Simulation summary

ScInAl2N4 in R-3m | PBE | unit-cell edge length a: 3.079 Å | unit-cell parameter c: 30.24 Å
ordered Cd0.5Zn0.5S0.5Se0.5 in No. 8 | PBE | unit-cell edge length a: 15.27 Å | b: 4.102 Å | unit-cell parameter c: 9.845 Å
InSbSeTe2 in No. 160 | PBE+D3(BJ) | unit-cell edge length a: 4.205 Å | unit-cell parameter c: 57.19 Å | mass density: 6.492 g/cc | average nearest-neighbour interatomic distance: 2.917 Å | mean spacing of neighbouring layers: 9.532 Å
Y2PCl3 in No. 123 | PBEsol | unit-cell edge length a: 5.471 Å | unit-cell parameter c: 5.229 Å
Ge3SiO8 in C2, In substituting for Ge (site 2 of 2), 1 in 6 | r²SCAN (remark: doubtful) | unit-cell edge length a: 7.157 Å | b: 7.138 Å | unit-cell parameter c: 7.084 Å | mean dopant-site bond length (CN = 4): 2.032 Å | change in average atomic volume: 3.736 %
ordered GaSe0.75S0.25 in No. 156, N dopant on a S site, 1 in 4 | PBE+D3(BJ) | unit-cell edge length a: 3.711 Å | unit-cell parameter c: 15.37 Å | mean dopant-site bond length (CN = 3): 1.962 Å | change in average atomic volume: -3.204 %
ordered Sn0.8Ge0.2S0.6Te0.4 in No. 8 | PBEsol | unit-cell edge length a: 7.203 Å | b: 4.159 Å | unit-cell parameter c: 17.23 Å
silver thallium telluride (AgTlTe) in No. 62 | PBE | unit-cell edge length a: 8.757 Å | b: 4.919 Å | unit-cell parameter c: 8.036 Å | mass density: 8.439 g/cc | average nearest-neighbour interatomic distance: 3.010 Å | shortest interatomic distance: 2.829 Å [measured: a = 8.775, b = 4.867, c = 7.763 Å (diffraction, on the paper's own axes)]
diamond cubic Si in Fd-3m, As substituting for Si, 1 in 32 | PBEsol | unit-cell edge length a: 5.440 Å | mean dopant-site bond length (CN = 4): 2.423 Å | change in average atomic volume: -0.030 %
MgZn5O6 in P3m1 | r²SCAN | unit-cell edge length a: 3.247 Å | unit-cell parameter c: 15.59 Å
titanium molybdenum nitride (TiMoN2) in No. 187 | LDA | unit-cell edge length a: 2.826 Å | unit-cell parameter c: 5.491 Å
SnGe2Se2Te in No. 156 | PBE | unit-cell edge length a: 4.152 Å | unit-cell parameter c: 10.80 Å | mass density: 5.662 g/cc | average nearest-neighbour interatomic distance: 2.803 Å | average distance from Se to its 3 nearest neighbors: 2.783 Å
lead silicide (PbSi9) in No. 160 | PBE | unit-cell edge length a: 3.951 Å | unit-cell parameter c: 49.02 Å | mass density: 3.457 g/cc | average nearest-neighbour interatomic distance: 2.390 Å | shortest interatomic distance: 2.345 Å
BiSbSe3 in R3m | PBE+D3(BJ) | unit-cell edge length a: 4.085 Å | unit-cell parameter c: 28.23 Å
MoAg in P21/m | PBEsol | unit-cell edge length a: 2.696 Å | b: 4.094 Å | unit-cell parameter c: 5.812 Å | mass density: 10.58 g/cc | average nearest-neighbour interatomic distance: 2.631 Å | β angle of the conventional unit cell: 94.60 degrees
ordered PbS0.5Se0.5 in No. 166, P dopant on a S site, 14.3% P | PBEsol | unit-cell edge length a: 4.238 Å | unit-cell parameter c: 20.65 Å | mean dopant-site bond length (CN = 6): 2.889 Å | change in average atomic volume: -0.696 %
lutetium mercury sulfide (Lu2HgS4) in No. 227 | PBEsol | unit-cell edge length a: 10.98 Å | mass density: 6.817 g/cc | average nearest-neighbour interatomic distance: 2.575 Å | average distance from Hg to its 4 nearest neighbors: 2.545 Å
Li2HfWO6 in R3, V substituting for Hf, 1 in 4 | PBE | unit-cell edge length a: 5.181 Å | unit-cell parameter c: 13.88 Å | mean dopant-site bond length (CN = 6): 2.003 Å | change in average atomic volume: -1.366 %
ordered Hf0.25Zr0.5Ti0.25N in No. 123 | PBE | unit-cell edge length a: 4.514 Å | unit-cell parameter c: 4.514 Å | mass density: 8.390 g/cc | average nearest-neighbour interatomic distance: 2.257 Å | average distance from Hf to its 6 nearest neighbors: 2.257 Å
Ga2TeSe in P3m1 | PBE+D3(BJ) | unit-cell edge length a: 3.937 Å | unit-cell parameter c: 32.40 Å
Ga3P2Sb in No. 44 | PBE | unit-cell edge length a: 4.056 Å | b: 12.15 Å | unit-cell parameter c: 5.731 Å | mass density: 4.619 g/cc | average nearest-neighbour interatomic distance: 2.428 Å | shortest interatomic distance: 2.390 Å
tin indium selenide (Sn2In2Se5) in No. 8 | PBEsol | unit-cell edge length a: 12.71 Å | b: 5.794 Å | unit-cell parameter c: 9.044 Å | mass density: 6.104 g/cc | average nearest-neighbour interatomic distance: 2.748 Å | average distance from In to its 6 nearest neighbors: 2.829 Å
Ta5Nb in P2/m | r²SCAN | unit-cell edge length a: 2.859 Å | b: 4.675 Å | unit-cell parameter c: 8.119 Å | mass density: 15.27 g/cc | average nearest-neighbour interatomic distance: 2.849 Å | average distance from Nb to its 8 nearest neighbors: 2.853 Å
ruthenium aluminide in No. 166, Ga dopant on an Al site, under -1.5% of biaxial strain in the (111) plane, 1 in 16 | PBEsol | unit-cell edge length a: 4.145 Å | unit-cell parameter c: 5.210 Å | mean dopant-site bond length (CN = 8): 2.554 Å | change in average atomic volume: 0.043 %